Computed values

When Cu2ZnSnS2Se2 (P1) is calculated with HSE06 hybrid DFT, the calculated bandgap energy is 0.94 eV.
We ran HLE17 on AgAlGeO4 (I-4) (I-4 order with 100% unlike pairs) and found that its calculated bandgap energy is 3.39 eV.
We ran rev-vdW-DF2 on In3GaSb4Se4Te8 (Pm) and found that its calculated bandgap energy is 0.00 eV.
When AuCuO (gold copper oxide) (Cmcm) is calculated with HSE06 hybrid DFT, the calculated bandgap energy is 1.24 eV.
We ran DFT (PBEsol) on MgSiO3 (P21/c) and found that its calculated bandgap energy is 4.70 eV. Experimentally, MgSiO3 (enstatite, Pbca) has a band gap of 8.8 eV (300 K, normal-incidence specular reflectance).
We ran r2SCAN meta-GGA on CaBAsO5 (P3121) (on the lattice of CaBPO5) and found that its calculated bandgap energy is 4.05 eV.
When the Ni-Ag compound NiAg2 (C2/m) (at 16 GPa) is calculated with r2SCAN meta-GGA, the calculated bandgap energy is 0.00 eV.
We ran r2SCAN meta-GGA on SnO2 (P-3m1) and found that its calculated bandgap energy is 2.52 eV. In the lab, SnO2 (phase not stated) shows a band gap of 3.6 eV (macroscopic bulk).
When InSb3S3Te3 (Pm) (on the lattice of BiSb3S3Te3) is calculated with r2SCAN0, the calculated bandgap energy is 1.19 eV.
When CaGe2O5 (P-1) (+1% biaxial strain in the (010) plane) is calculated with DFT (PBEsol), the calculated bandgap energy is 2.56 eV.
When Ca2SnGeO6 (I4/m) (on the lattice of Ca2TiGeO6) is calculated with evGW@r2SCAN, the calculated bandgap energy is 6.04 eV.
We ran AM05 on YBO2Se (Cmc21) (+2.4% uniaxial strain along [010], other dimensions held) and found that its calculated bandgap energy is 2.44 eV. As measured, unstrained YBO2Se (Cmc21) has a band gap of 3.45 eV (optical).
We ran RS-DDH on orthorhombic SiS2 (-1.5% biaxial strain in the (010) plane) and found that its calculated bandgap energy is 4.68 eV.
We ran r2SCAN meta-GGA on the Fe-Co-Cu compound FeCo4Cu3 (Pmmm) (+2% biaxial strain in the (100) plane) and found that its calculated bandgap energy is 0.00 eV.
When paramelaconite (Cu4O3) (+1.5% uniaxial strain along [100]) is calculated with r2SCAN meta-GGA, the calculated bandgap energy is 0.00 eV. Experiment gives Cu4O3 (I41/amd) a band gap of 1.5 eV (film, optical absorption).
We ran HSE03 on Zr2MnIr2CuAl2 (P-4m2) and found that its calculated bandgap energy is 0.00 eV.
When LuBiO4 (lutetium bismuth oxide) (I41/a) is calculated with r2SCAN+D3(BJ), the calculated bandgap energy is 1.16 eV.
We ran r2SCAN0 on MgZnC (magnesium zinc carbide) (P4222) and found that its calculated bandgap energy is 2.15 eV.
When TiSi (titanium silicide) (Cmmm) (+1.5% uniaxial strain along [001], other dimensions held) is calculated with SG4, the calculated bandgap energy is 0.00 eV. When unstrained TiSi (Pnma) is measured, the band gap is 0 eV (metallic, no gap).
When Pu3Si2 (plutonium silicide) (P4/mbm) is calculated with HSE06 hybrid DFT, the calculated bandgap energy is 0.00 eV.
When NbSe2 (niobium selenide) (P63mc) is calculated with PBEsol+DMFT, the calculated bandgap energy is 0.00 eV. In the lab, NbSe2 (trigonal prismatic polymorph) shows a band gap of 0 eV (a metal, no gap).
We ran HSE06 hybrid DFT on Sr2CoNbO6 (Fm-3m) (remark: doubtful: two programs disagree under PBEsol) and found that its calculated bandgap energy is 3.71 eV.
When La2YScO6 (P-6m2) (-3% uniaxial strain along [0001], other dimensions held) is calculated with DFT (PBEsol), the calculated bandgap energy is 1.60 eV.
When Sr3Ga2Cu2O5Se2 (I4/mmm) (+1% uniaxial strain along [100]) is calculated with WC, the calculated bandgap energy is 0.00 eV.